Computed values

PBEsol run on ordered Na₀.₅Li₁.₅CO₃ in No. 12 finished: enthalpy of formation = -1.82 eV atom⁻¹
SevenNet-l3i5 (machine-learned potential) run on ordered TiNiSi₀.₇₅Ge₀.₂₅ in No. 6 finished: enthalpy of formation = -0.83 eV atom⁻¹
LDA run on C49 titanium disilicide finished: enthalpy of formation = -0.68 eV atom⁻¹; vs experiment: TiSi2 (Fddd): formation enthalpy -160 kJ/mol (mass spectrometry)
PBE run on NiTiSi₂ in No. 123 (remark: doubtful: it includes the strain energy of another functional's geometry) finished: enthalpy of formation = -0.49 eV atom⁻¹
LDA run on ferroelectric LN (remark: doubtful: it includes the strain energy of another functional's geometry) finished: enthalpy of formation = -2.96 eV atom⁻¹; vs experiment: formation enthalpy -1338 kJ/mol
r2SCAN run on 1T-titanium diselenide in No. 164 (remark: doubtful: it includes the strain energy of another functional's geometry) finished: enthalpy of formation = -1.27 eV atom⁻¹
revPBE run on Ta₂ScLaO₈ in No. 8 (remark: doubtful: it includes the strain energy of another functional's geometry) finished: enthalpy of formation = -2.99 eV atom⁻¹
PET-OMat-S (machine-learned potential) run on SnZrS₂Se₂ in No. 10 (remark: doubtful: it includes the strain energy of another functional's geometry) finished: enthalpy of formation = -0.85 eV atom⁻¹
MACE-MPA-0+D3(BJ) (machine-learned potential) run on Ba2Sr2HfZr3O12 in P-1 finished: enthalpy of formation = -3.51 eV atom⁻¹
LDA run on Ge₅Si₂C in No. 156 finished: enthalpy of formation = 0.30 eV atom⁻¹
r2SCAN run on 4Hb-TaSe2 in P63/mmc (remark: doubtful: it includes the strain energy of another functional's geometry) finished: enthalpy of formation = -0.90 eV atom⁻¹
PET-OMat-S (machine-learned potential) run on CoNi2Cu2 in I4/mmm finished: enthalpy of formation = 0.09 eV atom⁻¹
PBE run on NiAs-type SnCu in P63/mmc finished: enthalpy of formation = -0.03 eV atom⁻¹
LDA run on ordered WTe₁.₅S₀.₅ in No. 8 (remark: doubtful: it includes the strain energy of another functional's geometry) finished: enthalpy of formation = -0.31 eV atom⁻¹
r2SCAN+D3(BJ) run on Hf₃SSe₅ in No. 146, isolated sheet, 1 layer finished: enthalpy of formation = -1.54 eV atom⁻¹
PET-OMat-S (machine-learned potential) run on CsCl-type AlIr finished: enthalpy of formation = -0.95 eV atom⁻¹; vs experiment: formation enthalpy -185 kJ/mol, or -0.961 eV per atom (give or take 0.018, by direct synthesis calorimetry)
PBE run on In6AlBN2P6 in Imm2 finished: enthalpy of formation = -0.10 eV atom⁻¹
PET-OMAD-S (machine-learned potential) run on GaIn₄La₃ in No. 140 finished: enthalpy of formation = -0.51 eV atom⁻¹
vdW-DF-C09 run on GaTi₂ in No. 194 (remark: doubtful: it includes the strain energy of another functional's geometry) finished: enthalpy of formation = -0.43 eV atom⁻¹; vs experiment: formation enthalpy -117 kJ/mol (powder, 298 K, direct synthesis calorimetry)
PBEsol run on InScO₃ in No. 161 (remark: doubtful: it includes the strain energy of another functional's geometry) finished: enthalpy of formation = -2.59 eV atom⁻¹
r2SCAN run on GaAuLi₂ in No. 216 finished: enthalpy of formation = -0.53 eV atom⁻¹
PET-OMat-S+D3(BJ) (machine-learned potential) run on PbCsBrCl₂ perovskite in No. 123 finished: enthalpy of formation = -1.70 eV atom⁻¹
PET-OMat-S (machine-learned potential) run on GaAlSbAs in R3m finished: enthalpy of formation = -0.26 eV atom⁻¹
LDA run on AgGaBr4 in C2/m (remark: doubtful: it includes the strain energy of another functional's geometry) finished: enthalpy of formation = -0.85 eV atom⁻¹